First-principles data

rhombohedral Cu3AuMg2 (R-3m, no. 166) by optB88-vdW => formation enthalpy -0.25 eV per atom
tetragonal Ga2CuAsSe2 (I-4m2, no. 119) by DFT-HSE06 => calculated direct gap Eg,dir 0.911 eV, median optical transition energy 5.041 eV
orthorhombic CH4N2Se (Pmc21, no. 26), on the lattice of CH4N2S by evGW0@r2SCAN (remark: doubtful: a control may not isolate what it is meant to, or may not be quite as described) => calculated energy gap 5.46 eV
KNi2Se2 (I4/mmm) by vdW-DF3-opt1 => calculated energy gap 0.00 eV; vs observed: band gap 0 eV (a metal, no gap)